Relaxed structures from a DFT study of interstitial P in ZrO2 (P21/c)

They can include metastable forms and reference structures, such as a clean host or a free molecule. Learned potentials proposed many of the starting structures, and made any amorphous part.

A periodic cell (O48PZr24, charge +5), relaxed in r2SCAN with forces of up to 0.31 eV/Å left:
73
Lattice="6.0144 -5.2253 -5.2696 6.0144 5.2253 -5.2696 3.4302 0 10.5104" pbc="T T T"
O 8.513 0.957 -7.038
Zr 10.164 -0.235 -6.749
Zr 7.284 2.436 -6.374
O 9.044 -1.796 -6.045
O 10.933 1.233 -5.345
O 11.403 -1.355 -5.178
O 6.271 -1.244 -5.213
O 6.248 4.006 -5.139
O 8.132 -3.714 -4.527
O 8.163 1.873 -4.462
Zr 9.988 2.726 -4.173
Zr 9.914 -2.314 -4.102
Zr 7.046 0.261 -3.83
Zr 12.12 0.186 -3.734
Zr 6.593 -5.022 -3.615
O 8.711 -0.862 -3.509
O 5.229 -3.853 -2.684
O 6.021 -1.448 -2.684
O 5.381 1.335 -2.733
O 10.523 1.329 -2.737
O 11.014 -1.327 -2.52
O 5.772 3.882 -2.515
O 7.639 -4.457 -1.871
O 7.654 0.809 -1.859
O 12.855 0.888 -1.852
Zr 4.639 -0.335 -1.825
Zr 14.545 -0.211 -1.553
Zr 9.423 -0.222 -1.513
O 2.463 0.745 -1.445
Zr 6.643 2.469 -1.182
Zr 6.576 -2.885 -1.083
O 8.313 3.446 -0.999
O 8.3 -1.813 -0.868
O 3.061 -1.3 -0.652
O 10.03 1.268 -0.121
O 5.515 -1.36 0.008
O 4.391 0.861 0.042
O 10.576 -1.264 0.105
P 2.89 0.226 0.06
O 7.062 1.751 0.707
O 7.295 -3.534 0.792
O 12.371 1.744 0.765
Zr 9 -2.4 1.082
Zr 8.96 2.796 1.077
O 2.732 -0.592 1.472
Zr 11.196 0.239 1.504
Zr 6.098 0.15 1.573
O 7.798 -0.875 1.791
O 12.93 -0.846 1.827
O 7.813 4.317 1.784
O 9.728 -3.877 2.522
O 4.481 1.388 2.548
O 9.598 1.377 2.505
O 4.888 -1.333 2.689
O 10.104 -1.3 2.702
O 10.131 3.884 2.726
O 6.794 0.872 3.431
Zr 8.528 -0.177 3.714
Zr 3.442 -0.11 3.735
Zr 5.613 -2.84 4.145
Zr 10.677 -2.699 4.101
Zr 5.634 2.417 4.175
O 7.327 -1.705 4.423
O 7.373 3.47 4.454
O 9.249 1.309 5.134
O 9.176 -3.918 5.164
O 4.072 1.251 5.163
O 4.506 -1.265 5.373
O 6.37 1.698 6.164
Zr 8.082 -2.42 6.258
Zr 8.045 2.823 6.348
Zr 5.155 0.147 6.769
O 6.934 -0.919 7.136
